formula, symmetry, system, theory, remark, result, experimental value
ZnTiO3, Cmc21, -1.5% uniaxial strain along [010], r2SCAN+D3(BJ), -, mean clamped-ion dielectric constant 5.491; isotropically averaged refractive index n(λ → ∞) 2.343, -
zinc-blende GaN, F-43m, at 8 GPa, Tersoff (force field), without LO-TO splitting, highest-frequency Γ mode without LO–TO splitting 829 cm^-1, GaN (F-43m) at ambient pressure: highest zone-centre phonon = 552 cm⁻¹
In4As2NP, Cm, -, DFT (r2SCAN), -, a 15.07 Å; b-axis lattice constant 4.090 Å; cell parameter along the c axis 7.066 Å; mass density 5.628 g/cm³; mean distance to the closest neighbouring atom 2.392 Å; conventional unit cell angle β 117.6 deg, -
MgHfF6, "Fm-3m, #225", -, DFT (LDA), doubtful, harmonic mean of the directional hole effective masses 3.266 m0, -
PdNiTe4, "P2/m, #10", -, DFT (LDA), without LO-TO splitting, highest-frequency Γ mode without LO–TO splitting 227 cm^-1, -
PrNiSi2, "Amm2, #38", -, DFT (r2SCAN), -, net spin moment 0.62 μB/atom, -
tetragonal perovskite monostrontium ruthenate, "I4/mcm, #140", -, mBEEF, -, net spin moment 0.40 μB/atom, "SrRuO3 (Pnma): net moment = 0.324 μB/atom (roughly, extrapolated to 0 K, by SQUID magnetometry, on a single crystal)"
SrAg5, "F-43m, #216", at p = 1.5 GPa, DFT (r2SCAN), -, a 7.887 Å; mass density 8.488 g/cm³; mean distance to the closest neighbouring atom 2.938 Å; shortest bond length from Sr to its first coordination sphere 3.272 Å; maximum distance from Sr to its first-shell neighbors 3.415 Å; relative volume change -2.021 %, "SrAg5 (hexagonal, P6/mmm) at ambient pressure: density = 8.16 g/cm³"
AlIn3N2PAs, "P1, #1", -, PET-MAD-S 1.6 (machine-learned potential), -, lowest zone-center optical phonon frequency (negative if imaginary) 83.69 cm^-1, -
EuMgZnAl, "F-43m, #216", at p = 1.5 GPa, DFT-PBEsol, -, net spin moment 1.72 μB/atom, -
Na2SrSbF, "P4/mmm, #123", -, MS2, -, computed minimum direct energy gap 1.340 eV, -
low cristobalite (silicon(IV) oxide), -, uniaxial strain ∥ [001]: +1%, non-SCC DFTB (tight binding), -, cell volume per atom 13.7 Å^3/atom, "unstrained SiO2 (P41212): volume = 14.27 Å³/atom (296 K, diffraction)"